Calculated properties

At the HSE level, cubic K3ScF6 shows a calculated smallest direct gap of 8.282 eV and a median optical excitation energy of 18.41 eV.
Measurements on Cu2Al3 (P-3m1) find a = 4.106, c = 5.094 Å (powder). At the r²SCAN level, Cu2Al3 (space group P-3m1) shows a lattice parameter along the a axis of 4.098 angstrom, a lattice parameter c of 4.990 angstrom, a density ρ of 4.759 g/cm^3, a mean NN distance of 2.456 angstrom, a shortest center-to-vertex distance in the Al coordination polyhedron of 2.446 angstrom and a longest Al–neighbour distance in the first coordination sphere of 2.941 angstrom.
Experimentally, Zn3N2 (Ia-3) has a formation enthalpy of -43.5 kJ/mol (powder, high-temperature oxide melt drop solution calorimetry). At the HSE level, Zn3N2 (space group P-3m1) (remark: doubtful: it includes the strain energy of another functional's geometry) shows an E_form of 0.24 eV atom⁻¹.
According to PET-OMat-S (machine-learned potential), CrPt6As (space group P4/mmm) has a wavenumber of the lowest-lying optical phonon at the Brillouin zone centre (negative if imaginary) of -57.21 1/cm.
At the r²SCAN level, IrNiSi4 (space group No. 166) (uniaxial [0001] strain of -0.8%) shows a lattice parameter along the a axis of 3.927 angstrom, a lattice parameter c of 19.07 angstrom, a density ρ of 7.105 g/cm^3, a mean NN distance of 2.359 angstrom, a shortest center-to-vertex distance in the Si coordination polyhedron of 2.322 angstrom and a longest Si–neighbour distance in the first coordination sphere of 2.768 angstrom.
At the rev-vdW-DF2 level, PdAg (space group No. 59) (remark: doubtful: the average over energy may be far from the value at the Fermi level itself, and can even change the other way) shows a density of states within about 0.2 eV of the Fermi energy of 0.639 states/eV per atom.
At the HSE level, ZnVAlO4 (space group No. 74) (ferromagnetically ordered) shows a max. atomic spin moment m_s of 1.870 μB.
According to PET-MAD-S 1.6 (machine-learned potential), Hg4S2SeTe (space group No. 156) has a wavenumber of the lowest-lying optical phonon at the Brillouin zone centre (negative if imaginary) of 12.75 1/cm.
At the r²SCAN level, SrIr2B2 (space group Fddd) shows a density of states within about 0.2 eV of the Fermi energy of 0.160 states/eV per atom.
As measured, C2H6O6 (P21/c) has a volume of 8.74 Å³/atom (100 K, diffraction). At the PET-MAD-S 1.6+D3(BJ) (machine-learned potential) level, C2H6O6 (space group No. 14) shows a volume per atom of 8.0 Å³/atom.
At the MS0 level, Hf8Ru3Pd (space group P4/mmm) shows an E_form of -0.54 eV atom⁻¹.
At the Stillinger-Weber (force field) level, Hg3Zn2S5 (space group No. 8) shows a volume per atom of 22.9 Å³/atom.
According to GGA-PBEsol, TiIrCoCu (space group No. 47) has a μ_orb of the most magnetic element of 0.077 μB.
According to HSE, Ga7As6Sb (space group No. 160) (fixed Ga7P6Sb cell) has a calculated smallest direct gap of 1.034 eV.
According to SevenNet-0 (machine-learned potential), Mg3SnZn3O7 (space group R3m) has an elastic stiffness coefficient c11 of 103.3 GPa, an elastic stiffness coefficient c12 of 133.8 GPa, an elastic stiffness coefficient c13 of 59.60 GPa, an elastic stiffness coefficient c33 of 186.0 GPa and an elastic stiffness coefficient c44 of -89.06 GPa.
According to HSE, AgCu6Ge (space group No. 187) has a calculated band gap of 0.00 eV.
At the r²SCAN level, C40 TiSi2 (at a pressure of 1.5 GPa) shows a volumetric change of -0.976 %.
At the PET-OMat-S (machine-learned potential) level, MgHg3S3Te (space group No. 156) shows a bulk elastic modulus of 44 GPa.
Experimentally, V3Pt (Pm-3n) has a volume of 13.95 Å³/atom (diffraction). According to HSE, A15 V3Pt (space group Pm-3n) has a volume per atom of 13.5 Å³/atom.
According to SevenNet-l3i5 (machine-learned potential), LiSr2AgO4 (space group No. 123) (remark: without LO-TO splitting) has a highest Γ-point phonon frequency of 549 1/cm.
According to DD-r2SCANH, LiCd2ScTe4 (space group No. 121) has a calculated band gap of 2.75 eV.
According to SevenNet-0 (machine-learned potential), CdIn2O4 (space group R3m) has an E_form of -1.47 eV atom⁻¹.
According to PET-OMat-S (machine-learned potential), Hg3Be4S3Te4 (space group No. 160) has a volume per atom of 24.0 Å³/atom.
According to LDA, WMoCo8Al2 (space group P3m1) (remark: doubtful: it includes the strain energy of another functional's geometry) has an E_form of -0.17 eV atom⁻¹.
At the r²SCAN level, ZrMn6GaSn5 (space group No. 187) (fixed ZrMn6GaPb5 cell) shows a mean NN distance of 2.884 angstrom and a mean first-shell distance at the Sn site of 2.992 angstrom.
According to GGA-PBEsol, Ir3Co5 (space group No. 25) has a density ρ of 15.35 g/cm^3, a mean NN distance of 2.487 angstrom, a lattice parameter along the a axis of 2.613 angstrom, a b-axis length of 8.203 angstrom, a lattice parameter c of 4.398 angstrom and a ⟨d⟩ from the Ir site to its 12 NNs of 2.567 angstrom.
According to r²SCAN, Zn4SeTe2S (space group Cm) has a volume per atom of 24.7 Å³/atom.
According to r²SCAN, Y4Ge3 (space group I-43d) (at 1.5 GPa) has a volume per atom of 24.2 Å³/atom.
At the SCAN level, WMoIrCu (space group Pmm2) (+2% uniaxial strain along [010]) shows a density of states within about 0.2 eV of the Fermi energy of 0.644 states/eV per atom and an average band velocity magnitude at E_F of 4.149 10⁵ m/s.
At the PET-OMat-S (machine-learned potential) level, YRu3AlP (space group No. 187) shows a G_H of 44.04 GPa, a modulus of elasticity (Hill average) of 121.3 GPa, an elastic stiffness coefficient c11 of 185.6 GPa, an elastic stiffness coefficient c12 of 145.1 GPa, an elastic stiffness coefficient c13 of 142.1 GPa and an elastic stiffness coefficient c33 of 273.3 GPa.
According to GGA-PBEsol, Li2Nb2SeTe3 (space group No. 156) (at a pressure of 4 GPa) has a lattice parameter along the a axis of 3.589 angstrom, a lattice parameter c of 14.14 angstrom, a density ρ of 6.965 g/cm^3, a mean NN distance of 2.691 angstrom and a ⟨d⟩ from the Nb site to its 6 NNs of 2.712 angstrom.
At the GGA-PBEsol level, Ti3Nb4N7 (space group No. 166) (at a pressure of 1.5 GPa) shows a volume per atom of 9.9 Å³/atom.